With PBE, we obtain for Co3Li4Si [No. 155] a lattice constant a of 6.964 Å and a lattice constant c of 14.50 Å.
With PBE, we obtain for ordered Na0.8Li0.2Br [No. 139] (+1% uniaxial strain along [001]) a lattice constant a of 4.209 Å, a lattice constant c of 29.86 Å, a density of 3.129 g/cm³, a mean distance to the nearest neighbour of 2.910 Å, a shortest distance from Li to its first shell of neighbours of 2.827 Å and a longest distance from Li to its first shell of neighbours of 2.976 Å.
With LDA, we obtain for TiB [Pnma] a lattice constant a of 6.011 Å, a lattice constant b of 3.008 Å, a lattice constant c of 4.493 Å, a density of 4.797 g/cm³, a mean distance to the nearest neighbour of 2.052 Å and a shortest distance from B to its first shell of neighbours of 1.786 Å. As measured, it has a = 6.14, b = 3.06, c = 4.57 Å (polycrystal, Debye-Scherrer X-ray powder diffraction, on the paper's own axes) and a density of 4.5 g/cm³.
Calculations on Gd2Ir3Si5 [No. 72] with PBE+U yield a lattice constant a of 10.01 Å, a lattice constant b of 11.54 Å and a lattice constant c of 5.868 Å.
Calculations on CSi3 [No. 156] with PBEsol yield a lattice constant a of 3.360 Å, a lattice constant c of 5.925 Å, a density of 2.759 g/cm³, a mean distance to the nearest neighbour of 2.021 Å, a shortest distance from C to its first shell of neighbours of 1.914 Å and a longest distance from C to its first shell of neighbours of 2.013 Å.
With PBEsol, we obtain for Co3GeIrSi3 [No. 146] (at 3 GPa) a lattice constant a of 6.351 Å, a lattice constant c of 7.886 Å, a density of 9.511 g/cm³, a mean distance to the nearest neighbour of 2.339 Å, a shortest distance from Si to its first shell of neighbours of 2.327 Å and a longest distance from Si to its first shell of neighbours of 2.919 Å.
Calculations on Al5GaN6 [P31m] with PBEsol yield a lattice constant a of 5.409 Å, a lattice constant c of 5.025 Å, a density of 3.764 g/cm³, a mean distance to the nearest neighbour of 1.895 Å, a shortest distance from Al to its first shell of neighbours of 1.885 Å and a longest distance from Al to its first shell of neighbours of 1.903 Å.
Calculations on Mo2SSe2Te [Cm] (-1.2% uniaxial strain along [001]) with r²SCAN+D3(BJ) yield a lattice constant a of 26.97 Å, a lattice constant b of 3.331 Å, a lattice constant c of 5.680 Å, a density of 6.784 g/cm³, a mean distance to the nearest neighbour of 2.511 Å and a shortest distance from Te to its first shell of neighbours of 2.685 Å.
With PBEsol, we obtain for ordered In0.5Al0.5P0.5Sb0.5 [No. 25] (at 1.5 GPa) a lattice constant a of 5.214 Å, a lattice constant b of 5.196 Å, a lattice constant c of 3.126 Å, a density of 5.774 g/cm³, a mean distance to the nearest neighbour of 2.683 Å and a shortest distance from In to its first shell of neighbours of 2.655 Å.
With PBE, we obtain for PdAg2 [Immm] (at 9 GPa) a lattice constant a of 2.837 Å, a lattice constant b of 3.951 Å, a lattice constant c of 8.451 Å, a density of 11.29 g/cm³, a mean distance to the nearest neighbour of 2.799 Å and a shortest distance from Ag to its first shell of neighbours of 2.796 Å.
Calculations on Na2MnGeO4 [Pc] with PBE+U yield a lattice constant a of 5.512 Å, a lattice constant b of 5.854 Å, a lattice constant c of 9.050 Å and a β of the conventional cell of 127.4 °.
Calculations on CGeSi2 [No. 8] (-1.2% biaxial strain in the (010) plane) with PBE yield a lattice constant a of 11.38 Å, a lattice constant b of 3.471 Å, a lattice constant c of 6.173 Å, a density of 3.890 g/cm³, a mean distance to the nearest neighbour of 2.029 Å and a shortest distance from C to its first shell of neighbours of 1.904 Å.
Calculations on Mn2NNi2 [No. 65] with PBE yield a lattice constant a of 6.088 Å, a lattice constant b of 6.376 Å, a lattice constant c of 2.760 Å, a density of 7.478 g/cm³, a mean distance to the nearest neighbour of 1.932 Å and a shortest distance from Ni to its first shell of neighbours of 1.931 Å.
With r²SCAN+rVV10, we obtain for B4N3P [No. 38] a lattice constant a of 2.670 Å, a lattice constant b of 13.41 Å, a lattice constant c of 9.413 Å, a density of 2.291 g/cm³ and a mean distance to the nearest neighbour of 1.524 Å.
With PBE, we obtain for TiSiO4 [Cmmm] (+2% biaxial strain in the (001) plane) a lattice constant a of 6.421 Å, a lattice constant b of 6.487 Å, a lattice constant c of 2.776 Å, a density of 4.018 g/cm³, a mean distance to the nearest neighbour of 1.853 Å and a shortest distance from O to its first shell of neighbours of 1.814 Å.
Calculations on HfNbSi4Ti2 [No. 47] (at 6 GPa) with r2SCAN yield a lattice constant a of 3.603 Å, a lattice constant b of 4.399 Å, a lattice constant c of 7.528 Å, a density of 6.673 g/cm³, a mean distance to the nearest neighbour of 2.578 Å and a shortest distance from Nb to its first shell of neighbours of 2.655 Å.